First-principles data

| Compound | Space group | Method | Average volume per atom [Å3/atom] | measured |
|---|---|---|---|---|
| Ca5LaTl6 | Cmmm | DFT-r2SCAN | 29.2 | - |
| palladium gold hydride (Pd₅AuH₄) | C2/m | DFT-r2SCAN | 10.7 | - |
| K4La3NpS8 | R-3m | r2SCAN+rVV10 | 28.3 | - |
| C6H7NO6S2 | P-1 | r2SCAN+rVV10 | 10.3 | volume = 10.71 Å³/atom (120 K, diffraction) |
| Zn2PtO4 | P4322 | DFT-r2SCAN | 11.1 | - |
| intermetallic ScZrZn₆ | P6̄m2 | DFT-r2SCAN | 16.0 | - |
| Ca2RhCu | P21/m | DFT-r2SCAN | 22.7 | - |
| Na2Ca3PaSe6 | C2/m | r2SCAN+rVV10 | 25.7 | - |
| manganese rhodium germanide (Mn₂RhGe) | F4̄3m | DFT-r2SCAN | 14.0 | - |
| La2TeS2 | Immm | r2SCAN+rVV10 | 35.7 | - |
| strontium nickel germanide (SrNi₃Ge₂) | P6₃/mmc | DFT-r2SCAN | 16.6 | - |
| nickel manganese chloride (NiMnCl₄) | P2/m | r2SCAN+U+rVV10 | 21.4 | - |
| intermetallic La₈Ru₃Rh | Cm | DFT-r2SCAN | 35.3 | - |
| rubidium promethium fluoride (RbPm₂F₇) | Cmmm | DFT-r2SCAN | 19.0 | - |
| copper gallium silicide (Cu₇GaSi₂) | I4/mmm | DFT-r2SCAN | 13.1 | - |
| KAg3ZrS4 | P-43m | r2SCAN+rVV10 | 26.8 | - |
| europium magnesium tantalum oxide (Eu₂MgTaO₆) | P2₁/c | DFT-r2SCAN | 12.3 | - |
| intermetallic Mg₆RhZn | I4/mmm | DFT-r2SCAN | 18.8 | - |
| silver nickel cobalt fluoride (AgNiCo₂F₈) | Cmmm | r2SCAN+U | 12.2 | - |
| magnesium indium antimonide (Mg₂InSb₂) | P3̄m1 | r2SCAN+rVV10 | 27.6 | - |
| Ti2TaZn6 | P6/mmm | DFT-r2SCAN | 15.0 | - |
| intermetallic PdAu₃Al₂ | C2/m | DFT-r2SCAN | 16.2 | - |
| calcium bismuth cobalt oxide (CaBiCoO₅) | P2₁/c | r2SCAN+U | 15.2 | - |
| lithium vanadium sulfide (LiV₄S₈) | C2/m | DFT-r2SCAN | 18.2 | - |
| zirconyl sulfate (ZrO(SO₄)) | C2/c | DFT-r2SCAN | 13.8 | - |
| thallium silver uranium telluride (Tl₂Ag₂UTe₄) | C2/m | r2SCAN+rVV10 | 30.8 | - |
| lanthanum platinum silicide (La₃Pt₄Si₂) | C2/m | DFT-r2SCAN | 22.5 | - |
| intermetallic La₂Au₃Zn₄Sn | P4̄m2 | DFT-r2SCAN | 21.1 | - |
| intermetallic Ag₄Au₅Bi | P4/mmm | DFT-r2SCAN | 18.8 | - |
| PaPS | I4/mmm | DFT-r2SCAN | 19.4 | - |
| intermetallic NbFePd₁₄ | P4/mmm | DFT-r2SCAN | 14.9 | - |
| sodium silver tin selenide (NaAgSnSe₃) | P2₁/m | r2SCAN+rVV10 | 24.9 | - |